Simulation summary

cubic cesium triiodogermanate (Pm-3m, No. 221) by AM05 → bulk modulus B 19 GPa
Hf3N4 (Fd-3m) by DFT-PBEsol (remark: doubtful) → bulk modulus B 234 GPa [expt.: Hf3N4 (cubic (c-Hf3N4), I-43d): bulk modulus = 227 GPa]
Sc6InN7 (R-3m, No. 166) by PET-OMat-S (machine-learned potential) → bulk modulus B 191 GPa
zincblende tin monocarbide by SevenNet-l3i5 (machine-learned potential) → bulk modulus B 129 GPa
TaNbC2 (Pmm2, No. 25) by PET-OMat-S (machine-learned potential) → bulk modulus B 270 GPa
MnFeNi6 (Cmmm, No. 65) by MACE-MPA-0 (machine-learned potential) → bulk modulus B 200 GPa
Ti2HfMoC4 (P2/m, No. 10) by PET-OMat-S (machine-learned potential) → bulk modulus B 265 GPa
rocksalt hafnium(III) nitride (Fm-3m, No. 225) by SCAN → bulk modulus B 293 GPa [expt.: bulk modulus = 260 GPa]
Cd4SeSTe2 (P2/m, No. 10) by DFT-PBEsol → bulk modulus B 65 GPa
titanium orthosilicate (TiSiO4) (Cmmm, No. 65) by PET-MAD-S 1.6 (machine-learned potential) → bulk modulus B 255 GPa
CdMnTi2O6 (R3, No. 146) by MACE-MPA-0 (machine-learned potential) → bulk modulus B 165 GPa
Sn2HfRuO6 (C2/m, No. 12) by SevenNet-l3i5 (machine-learned potential) → bulk modulus B 158 GPa
Nb2MoRu3Si3 (Amm2, No. 38) by PET-OMAD-S (machine-learned potential) → bulk modulus B 237 GPa
boron monophosphide (BP) (P6_3/mmc, No. 194) by r²SCAN+rVV10 → bulk modulus B 73 GPa [expt.: BP (zinc blende, F-43m): bulk modulus = 173 GPa (elastic measurements)]
HgSiO3 (R32, No. 155) by SevenNet-l3i5 (machine-learned potential) → bulk modulus B 168 GPa
InN (Fm-3m), on the lattice of YN by WC → bulk modulus B 88 GPa [expt.: InN (rock-salt, Fm-3m): bulk modulus = 163 GPa (high-pressure phase, zero-pressure value, energy-dispersive XRD)]
niobium monophosphide (NbP) (Fm-3m, No. 225) by DFT-PBEsol → bulk modulus B 185 GPa [expt.: NbP (I41md): bulk modulus = 207 GPa (synchrotron XRD in a diamond anvil cell)]
Hf2Ti2AlN5 (Imm2, No. 44) by MACE-MPA-0 (machine-learned potential) → bulk modulus B 259 GPa
Y4Bi2NbSbS14 (C2/m, No. 12) by SevenNet-0 (machine-learned potential) → bulk modulus B 64 GPa
Mg2PBr (R3m) by PBE+D3(BJ) → bulk modulus B 32 GPa
ScCu2GaO4 (C2/m, No. 12) by SevenNet-0+D3(BJ) (machine-learned potential) → bulk modulus B 140 GPa
Ge3Si (Cm) by PET-OMat-S (machine-learned potential) → bulk modulus B 63 GPa
ruthenium diselenide (RuSe2) (Pnnm, No. 58) by DFT-PBE → bulk modulus B 128 GPa
Ru2NiCu (R-3m, No. 166) by PET-OMat-S (machine-learned potential) → bulk modulus B 219 GPa